Computed values

Compound	Space group	System	experimental value	Theory	Volume per atom [Å³ per atom]
lead tin sulfide (PbSnS₂)	C2/m	-	-	vdW-DF-cx	25.5
ordered Ga₂P₀.₅Sb₀.₅Bi	I-42m	[001] axis strained uniaxially by +1.5%	-	PBEsol	27.7
Cd₂Zn₂LaNaP₄	Pm	[010] axis strained uniaxially by +1%	-	PBEsol	20.9
NiAs-type TiS	-	[0001] axis strained uniaxially by -1%	unstrained TiS (P63/mmc): volume 15.18 Å³/atom (diffraction)	PBE	14.8
intermetallic FePtNi₂	Pmma	-	-	PET-OMat-S (machine-learned potential)	12.4
intermetallic MnAuNiIn	F-43m	-	-	PET-OMat-S (machine-learned potential)	16.1
potassium magnesium yttrium nitride (KMgYN₂)	P-4m2	pressurized to 1 GPa	-	MACE-MPA-0 (machine-learned potential)	20.6
Ga₄NPAs₂	I-4	-	-	MACE-MPA-0+D3(BJ) (machine-learned potential)	18.7